PBE gives infinite-layer NiLaO2 a lattice constant a of 3.963 Å and a c of 3.385 Å. As measured, it has a = 3.958, c = 3.363 Å (infinite-layer tetragonal, 300 K, powder XRD).

HSE06 predicts that pyrite-type OsTe2 has a lattice constant a of 6.398 Å. In the lab, it shows a = 6.38 Å (C2 (pyrite type), diffraction).

PBE gives alpha-Cd3P2 a lattice constant a of 8.861 Å and a c of 12.459 Å. As measured, it has a = 8.76, c = 12.31 Å (tetragonal).

optB86b-vdW gives Na2SiO3 (space group Cmc21, orthorhombic) a lattice constant a of 10.568 Å, a b-axis length of 6.096 Å and a c of 4.827 Å. Experiment gives it a = 10.43, b = 6.02, c = 4.81 Å (diffraction, on the paper's own axes).

PBEsol predicts that C-type Sc2O3 has a lattice constant a of 9.787 Å. In the lab, Sc2O3 (Ia-3) shows a = 9.79 Å (D5_3 (bixbyite type)).

vdW-DF2 predicts that Al2Os (space group I4/mmm, tetragonal) has a lattice constant a of 3.243 Å and a c of 8.394 Å. Experiment gives it a = 3.162, c = 8.302 Å.

rVV10 gives ScSI (space group Pmmn, orthorhombic) (remark: it relaxed far from the starting structure) a lattice constant a of 3.935 Å, a b-axis length of 5.105 Å and a c of 8.868 Å.

RPBE gives PtAs2 (space group Pa-3, cubic) a lattice constant a of 6.095 Å. In the lab, it shows a = 5.967 Å (pyrite type, X-ray diffraction).